Simulation summary

- Y4Ru3Pd (space group P4/mmm): r²SCAN average volume per atom 20.0 Å³ per atom
- ScTaRu2 (space group P4/mmm): r²SCAN average volume per atom 16.0 Å³ per atom
- Fe₄SrP₁₂ (space group #204): r²SCAN average volume per atom 14.1 Å³ per atom
- Ga₂MnI₂Cl₆ (space group #12): r²SCAN+U+rVV10 average volume per atom 29.8 Å³ per atom
- Au₂RuZr (space group #123): r²SCAN average volume per atom 16.9 Å³ per atom
- Pd₉MnZr₂ (space group #123): r²SCAN average volume per atom 15.7 Å³ per atom
- Sr2Pt4SbAs3 (space group P-4m2): r²SCAN average volume per atom 20.9 Å³ per atom
- Al₃Ir₂Ba (space group #63): r²SCAN average volume per atom 19.7 Å³ per atom
- RhCu₆F₁₂ (space group #148): r²SCAN+U average volume per atom 11.7 Å³ per atom
- TmDy₃Tl₄S₈ (space group #166): r²SCAN+rVV10 average volume per atom 25.4 Å³ per atom
- CoYKBr₆ (space group #5): r²SCAN+U+rVV10 average volume per atom 32.6 Å³ per atom
- InAgLiF₆ (space group #102): r²SCAN average volume per atom 13.0 Å³ per atom
- Co₆Mn₅As (space group #71): r²SCAN average volume per atom 11.6 Å³ per atom
- Pd₂YBaP₂ (space group #164): r²SCAN average volume per atom 21.5 Å³ per atom
- CoIr2Al3 (space group P4/mmm): r²SCAN average volume per atom 12.8 Å³ per atom
- C₂H₁₀CrN₂O₄ (space group #19): r²SCAN+U+rVV10 average volume per atom 8.8 Å³ per atom [expt.: volume = 9.29 Å³/atom (293 K, diffraction)]
- Th3Ni5 (space group P-62m): r²SCAN average volume per atom 18.3 Å³ per atom
- Mn₃Te₄ (space group #12): r²SCAN average volume per atom 26.3 Å³ per atom
- Zn₂Pd₂LaCa (space group #164): r²SCAN average volume per atom 21.8 Å³ per atom
- Zn₅PdRh₂Mg₂ (space group #127): r²SCAN average volume per atom 15.4 Å³ per atom
- CeBaK₂Se₄ (space group #10): r²SCAN+rVV10 average volume per atom 32.7 Å³ per atom
- Rh₃Ni₂V₃ (space group #47): r²SCAN average volume per atom 12.6 Å³ per atom
- BaReN3 (space group C2/c): r²SCAN average volume per atom 18.9 Å³ per atom
- KRhHF6 (space group P1): r²SCAN average volume per atom 13.6 Å³ per atom
- Eu₂SiS₄ (europium thiosilicate) (space group #4): r²SCAN average volume per atom 23.8 Å³ per atom [expt.: Eu2SiS4 (P21/m): volume = 23.94 Å³/atom (diffraction)]
- Pd₄TiSc (space group #63): r²SCAN average volume per atom 15.8 Å³ per atom
- Zn₄Au₅Ag (space group #123): r²SCAN average volume per atom 16.0 Å³ per atom
- YScNiZn (space group F-43m): r²SCAN average volume per atom 18.9 Å³ per atom
- Rh₃CoFe₄ (space group #123): r²SCAN average volume per atom 12.9 Å³ per atom
- C₆H₄IN₃ (space group #14): r²SCAN+rVV10 average volume per atom 11.7 Å³ per atom [expt.: volume = 12.13 Å³/atom (120 K, diffraction)]
- RuFeMn₂N₄ (space group #1): r²SCAN average volume per atom 10.9 Å³ per atom
- LaMnO4 (space group I41/amd): r²SCAN+U average volume per atom 14.9 Å³ per atom